First-principles data

| crystal | space group | system | theory | remark | volume [Å³/atom] | measured |
|---|---|---|---|---|---|---|
| monoclinic Nb7Ta2 | C2/m | +1% biaxial strain in the (100) plane | HSE12s | - | 18 | - |
| HfTaB4 | Immm | - | optB86b-vdW | - | 9 | - |
| CsKCd2SPo2 | Cm | +1.2% biaxial strain in the (001) plane | r²SCAN | - | 38 | - |
| VNbMo4 | P-3m1 | - | PET-OMat-S (machine-learned potential) | - | 16 | - |
| Mg2ZnN2 | I4/mmm | +2% uniaxial strain along [100] | PET-OMAD-S (machine-learned potential) | - | 12 | - |
| orthorhombic MoTaTiW | Cmm2 | - | r²SCAN | - | 16 | - |
| gamma''-NbNi3 | I4/mmm | +1% uniaxial strain along [110] | r²SCAN | - | 12 | unstrained NbNi3 (I4/mmm): volume = 12.14 Å³/atom (diffraction) |
| Ba2LaO3F | P4/nmm | - | SevenNet-l3i5+D3(BJ) (machine-learned potential) | - | 21 | - |
| cubic Ba3Ge2Mg | Pn-3m | - | GGA-PBEsol | - | 37 | - |
| orthorhombic Co4NiRu3 | C222 | - | HSE | doubtful | 13 | - |
| monoclinic AlGaSSe2 | Cc | - | PET-OMat-S (machine-learned potential) | - | 25 | - |
| orthorhombic CN2Nb2Ti2 | Imm2 | - | HSE03 | - | 11 | - |
| tetragonal Cu2GeLa2Si | P4mm | - | r2SCAN+SOC | - | 21 | - |
| β-N4Si3 | P6_3/m | -1.5% uniaxial strain along [11-20] | MS1 | - | 10 | unstrained N4Si3 (P63/m): volume = 10.39 Å³/atom (200 K, diffraction) |
| CaPbCdO2I2 | Cm | - | MS-B86bl | - | 27 | - |
| hexagonal Ge2Re3Sn | P6/mmm | - | SevenNet-l3i5 (machine-learned potential) | - | 19 | - |
| tetragonal LaMo5 | P4/mmm | - | rev-vdW-DF2 | - | 18 | - |
| cubic Rb2S | - | - | mBEEF | - | 40 | volume = 37.31 Å³/atom (diffraction) |
| D022 Ni3Ta | - | -2.4% biaxial strain in the (001) plane | GGA-PBEsol | - | 12 | unstrained Ni3Ta (I4/mmm): volume = 12.26 Å³/atom (diffraction) |
| NaAgYInI6 | R3 | +2% biaxial strain in the (0001) plane | PET-MAD-S 1.6 (machine-learned potential) | - | 40 | - |
| Nb4Ru3Al | P4/mmm | - | HSE | - | 16 | - |
| SmGaSe2 | Pm | - | GGA-PBEsol | - | 23 | - |
| orthorhombic Cd2Ir9Mg | Imm2 | - | r²SCAN | - | 15 | - |
| orthorhombic As2Ga4PSb | Amm2 | - | DFT-LDA | - | 23 | - |
| V3S2 | I4/mmm | - | rVV10 | - | 15 | - |
| Hg2SnGeAs2P2 | C2 | - | MS-B86bl | - | 26 | - |
| monoclinic GeIn5 | P2/m | - | DFT-LDA | - | 24 | - |
| rhombohedral KLuO2 | R-3m | - | HSE | - | 15 | - |
| CuAuMg6Zn4 | Imm2 | - | SevenNet-0 (machine-learned potential) | - | 18 | - |
| tetragonal AsGaInP | P-4m2 | +0.75% uniaxial strain along [001] | PET-OMat-S (machine-learned potential) | - | 25 | - |
| β-Sn | I4_1/amd | - | PET-OMat-S (machine-learned potential) | - | 28 | volume = 27.05 Å³/atom (diffraction) |
| tetragonal AsBSi2 | I-42d | +1.5% biaxial strain in the (001) plane | PBEsol+D3 | - | 17 | - |